## orthorhombic GdPt (Pnma, #62)
BEEF-vdW results
computed bandgap: 0.0 eV

## triclinic Rb3PdNb4(PO4)8 (P1, #1)
PBEsol results
computed bandgap: 0.7 eV

## orthorhombic CaAg2 (Imma, #74)
r2SCAN results
computed bandgap: 0.0 eV

## rhombohedral Sn7TeI12 (R-3, #148)
HSE06 results
computed bandgap: 1.7 eV

## monoclinic K2GeTe4 (P2_1/c, #14)
HSE06 results
computed bandgap: 1.8 eV

## hexagonal NaMo3Se3 (P6_3/m, #176)
HSE06 results
computed bandgap: 0.0 eV

## monoclinic YNi9Si3 (C2/m, #12)
r2SCAN results
computed bandgap: 0.0 eV

## ZnTe (F-43m)
DD-r²SCANH with spin-orbit coupling results
computed bandgap: 2.3 eV
experiment: band gap 2.26 eV